Simulation summary

Task: estimate the PBEsol+D3(BJ) result for a Br_S center in ordered CuS0.5Te0.5 (P4mm, no. 99) (x_Br = 25%).
Answer: average DOS within approximately ±0.4 eV of the Fermi level 0.548 states/eV per atom

Q: What does PBEsol give for Ni5Pd7Co2 (P3m1, no. 156)?
A: The average DOS within approximately ±0.4 eV of the Fermi level is 1.413 states/eV per atom, the spin polarisation in the vicinity of the Fermi level is -59.15 % and the highest spin magnetic moment among all atomic sites is 2.018 Bohr magnetons.

Q: What does PBEsol give for a Na_Li center (site 1 of 2) in PbLi2GeCl6 (R3, no. 146) (site fraction 1/6)?
A: The substitution energy is 0.15 eV.

Q: What does HSEsol give for a nanosheet of ordered CrSeCl0.5I0.5 (Pmm2, no. 25) (2-layer-thick film)?
A: The magnetic moment per atom is 1.00 Bohr magnetons per atom.

Task: estimate the r²SCAN+rVV10 result for a Ga_Pt center (4-fold site) in Pt3IrLa2Si4 (P-4m2, no. 115) (site fraction 1/12).
Answer: substitution energy 1.49 eV

Task: estimate the r2SCAN result for Y2Ge3 (Immm, no. 71).
Answer: average DOS within approximately ±0.2 eV of the Fermi level 0.335 states/eV per atom

Task: estimate the r2SCAN result for a Si_V center in WV2HfO10 (P4, no. 75) (site fraction 1/4).
Answer: unit cell dimension a 6.751 angstrom, unit-cell parameter c 4.088 angstrom, average of the 4 shortest interatomic distances from the doping site 1.630 angstrom and relative change in volume per atom -0.976 %

Q: What does r2SCAN give for the (010) surface of TiMo11 (Cmmm) (13.2 Å film)?
A: The avg. NN distance rNN is 2.671 angstrom, the separation of the film's two opposite outermost atomic planes is 11.03 angstrom and the shortest interatomic distance d_min is 2.617 angstrom.

Q: What does r²SCAN-L give for a Bi_Pb center in PbPd2Sc (Fm-3m, no. 225) (x_Bi = 12.5%)?
A: The average DOS within approximately ±0.4 eV of the Fermi level is 0.490 states/eV per atom.

Task: estimate the HSE06 result for P substituting for S (site 1 of 3) in Cd2Zn4S3Se3 (P3m1) (1 in 12).
Answer: calculated HOMO-LUMO gap 0.000 eV

Task: estimate the AM05 result for Al2Cu4HfCa (P-6m2, no. 187).
Answer: average DOS within approximately ±0.4 eV of the Fermi level 0.449 states/eV per atom

Task: estimate the DD-r²SCANH result for a neutral V_Se center (next to 1 In) in InLaOSe2 (Aem2, no. 39) (30-atom simulation cell).
Answer: calculated largest gap near EF 1.915 eV and calculated HOMO-LUMO gap 1.915 eV

Task: estimate the PBEsol result for a W_Mo center in GaMo6Si (Pm-3, no. 200) (site fraction 1/24).
Answer: average DOS within approximately ±0.4 eV of the Fermi level 0.462 states/eV per atom

Q: What does r²SCAN+rVV10 give for the (100) surface of Pt2GeSi (Pmma) (4.9 Å film) (remark: doubtful: it includes the strain energy of another functional's geometry)?
A: The E_surf is 0.90 J m⁻².

Task: estimate the PBEsol result for In2Si2O7 (Fd-3m).
Answer: orientationally averaged effective hole mass (harmonic average) 1.605 m0, isotropic shear modulus μ (Hill approximation) 102.7 GPa, polycrystalline Young's modulus (Hill) 270.7 GPa, elastic stiffness c11 438.0 GPa, elastic stiffness c12 152.7 GPa and elastic stiffness c44 82.25 GPa

Task: estimate the HSE06 result for Ni4MnGe (C2/m, no. 12).
Answer: magnetic moment per atom 1.04 Bohr magnetons per atom

Q: What does HSE06 give for a neutral W vacancy (site 1 of 3) in W5Mo3 (P4/mmm) (32-atom cell)?
A: The average DOS within approximately ±0.4 eV of the Fermi level is 0.440 states/eV per atom.

Task: estimate the SCAN+rVV10 result for a Se_F center in potassium tetrafluoridobromate(III) (I4/mcm, no. 140) (site fraction 1/16).
Answer: calculated HOMO-LUMO gap 1.098 eV

Q: What does N12 give for the tantalum diboride(110) surface (I41/amd, no. 141) (11.2 Å thick film) (remark: doubtful: it includes the strain energy of another functional's geometry)?
A: The E_surf is 2.33 J m⁻².

Task: estimate the PBEsol result for a neutral O_i center in ordered HgS0.1Se0.1Te0.8 (P1, no. 1) (40-atom simulation cell).
Answer: calculated HOMO-LUMO gap 0.000 eV

Task: estimate the PBEsol result for a neutral S_P center in VCsP2S7 (C2, no. 5) (33-atom supercell, referenced to the pure elements).
Answer: E_f 1.93 eV

Task: estimate the PBEsol result for vacancy-ordered double perovskite rubidium hexachlorozirconate.
Answer: polycrystalline longitudinal sound velocity 2.676 km/s, polycrystalline transverse sound velocity 1.489 km/s and elastic-constant Debye temperature TD 161.3 K

As measured, undoped SnInCuS4 (alloy, Fd-3m) has a band gap of 1.58 eV (80 K, photoluminescence).
Q: What does DD-r²SCANH give for a Te_S center (next to 1 Cu, 2 In and 1 Sn) in SnInCuS4 (Imma, no. 74) (site fraction 1/16)?
A: The calculated largest gap near EF is 0.819 eV and the calculated HOMO-LUMO gap is 0.819 eV.

Task: estimate the r2SCAN result for a Zn_Co center in B2 cobalt monosilicide (x_Zn = 6.25%).
Answer: average DOS within approximately ±0.4 eV of the Fermi level 0.537 states/eV per atom, spin polarisation in the vicinity of the Fermi level -58.92 %, total spin magnetic moment of the cell 12.15 Bohr magnetons and highest spin magnetic moment among all atomic sites 0.924 Bohr magnetons